Calculated properties

InF3 [R-3c, #167] (at 5 GPa) was studied in PET-MAD-S 1.6 (machine-learned potential) (remark: without LO-TO splitting), where its maximum zone-center phonon frequency (no LO-TO splitting) equals 599 cm⁻¹. KN3 [P4/mmm, #123] was studied in PET-OMAD-S (machine-learned potential) (remark: without LO-TO splitting), where its maximum zone-center phonon frequency (no LO-TO splitting) equals 2153 cm⁻¹. In experiments on KN3 (I4/mcm), the highest zone-centre phonon is 2002 cm⁻¹ (infrared). Within r2SCAN meta-GGA, tetragonal TiPbO3 [P4mm, #99] (remark: without LO-TO splitting) is found to have a maximum zone-center phonon frequency (no LO-TO splitting) of 741 cm⁻¹. As measured, it has a highest zone-centre phonon of 626.8 cm⁻¹ (tetragonal perovskite, ceramic, 300 K, unpolarised Raman). Within DFT (PBE), MoW [Cmmm, #65] (+1% (010) biaxial strain) (remark: without LO-TO splitting) is found to have a maximum zone-center phonon frequency (no LO-TO splitting) of 235 cm⁻¹. Within PBE+D3(BJ), a two-dimensional crystal of SnSSe (+4.8% equibiaxial in-plane strain) (remark: without LO-TO splitting) is found to have a maximum zone-center phonon frequency (no LO-TO splitting) of 291 cm⁻¹. Al2InN3 [Immm, #71] was studied in DFT-LDA (remark: without LO-TO splitting), where its maximum zone-center phonon frequency (no LO-TO splitting) equals 686 cm⁻¹. ZnMgSe2 [P3m1, #156] (+0.5% [1-100] uniaxial strain) was studied in DFT (PBE) (remark: without LO-TO splitting), where its maximum zone-center phonon frequency (no LO-TO splitting) equals 282 cm⁻¹. Within DFT (PBE), SiGe2C [P-6m2, #187] (remark: doubtful: differences from other cells or methods may come from unequal k-meshes, smearings or other settings; without LO-TO splitting) is found to have a maximum zone-center phonon frequency (no LO-TO splitting) of 814 cm⁻¹. Within PET-MAD-S 1.6 (machine-learned potential), AlGaP2 [R3m, #160] (remark: without LO-TO splitting) is found to have a maximum zone-center phonon frequency (no LO-TO splitting) of 435 cm⁻¹. Ti2NBr [P-6m2, #187] (-1% (0001) biaxial strain) was studied in DFT (PBE) (remark: without LO-TO splitting), where its maximum zone-center phonon frequency (no LO-TO splitting) equals 406 cm⁻¹. AgRbI2 [P-3m1, #164] (at 3 GPa) was studied in DFT (PBEsol) (remark: without LO-TO splitting), where its maximum zone-center phonon frequency (no LO-TO splitting) equals 121 cm⁻¹. 1T-TaS2 [P-3m1] was studied in r2SCAN+rVV10 (remark: without LO-TO splitting), where its maximum zone-center phonon frequency (no LO-TO splitting) equals 380 cm⁻¹. In the lab, TaS2 (2H, P63/mmc) shows a highest zone-centre phonon of 400 cm⁻¹ (Raman spectroscopy). Within DFT (PBEsol), B2CS [R3m] (at 3 GPa) (remark: without LO-TO splitting) is found to have a maximum zone-center phonon frequency (no LO-TO splitting) of 1052 cm⁻¹. Within PET-MAD-S 1.6 (machine-learned potential), rock salt RbH [Fm-3m, #225] (+0.75% (001) biaxial strain) (remark: without LO-TO splitting) is found to have a maximum zone-center phonon frequency (no LO-TO splitting) of 448 cm⁻¹. Within PET-OMAD-S+D3(BJ) (machine-learned potential), Ga2TeSe [P-3m1, #164] (+2.4% (0001) biaxial strain) (remark: without LO-TO splitting) is found to have a maximum zone-center phonon frequency (no LO-TO splitting) of 286 cm⁻¹. Ti2PbSrO6 [I4mm, #107] was studied in SevenNet-0 (machine-learned potential) (remark: without LO-TO splitting), where its maximum zone-center phonon frequency (no LO-TO splitting) equals 782 cm⁻¹. Within DFT (PBEsol), zinc blende InP [F-43m, #216] (+1.2% (001) biaxial strain) (remark: without LO-TO splitting) is found to have a maximum zone-center phonon frequency (no LO-TO splitting) of 293 cm⁻¹. When unstrained InP (zinc blende, F-43m) is measured, the highest zone-centre phonon is 305 cm⁻¹ (single crystal, 300 K, Raman scattering). Within MACE-MPA-0+D3(BJ) (machine-learned potential), HfZrPb2O6 [P4mm, #99] (remark: without LO-TO splitting) is found to have a maximum zone-center phonon frequency (no LO-TO splitting) of 748 cm⁻¹. Within r2SCAN meta-GGA, rock-salt ScSe [Fm-3m] (remark: without LO-TO splitting) is found to have a maximum zone-center phonon frequency (no LO-TO splitting) of 238 cm⁻¹. Ga2AlAs3 [P3m1] (+3% biaxial strain in the (0001) plane, other dimensions held) was studied in PET-OMAD-S+D3(BJ) (machine-learned potential) (remark: without LO-TO splitting), where its maximum zone-center phonon frequency (no LO-TO splitting) equals 353 cm⁻¹. Within PBE+D3(BJ), cubic BiLi3 [Fm-3m, #225] (remark: without LO-TO splitting) is found to have a maximum zone-center phonon frequency (no LO-TO splitting) of 344 cm⁻¹. ZnPbTe2 [P-4m2, #115] was studied in DFT-LDA (remark: without LO-TO splitting), where its maximum zone-center phonon frequency (no LO-TO splitting) equals 167 cm⁻¹. Within DFT-LDA, KBr [Pm-3m, #221] (at 2 GPa) (remark: without LO-TO splitting) is found to have a maximum zone-center phonon frequency (no LO-TO splitting) of 129 cm⁻¹. In experiments on KBr (Fm-3m), the highest zone-centre phonon is 115 cm⁻¹ (film, far-infrared transmission). Cd3In [Pm-3m] was studied in DFT (PBEsol) (remark: without LO-TO splitting), where its maximum zone-center phonon frequency (no LO-TO splitting) equals 123 cm⁻¹.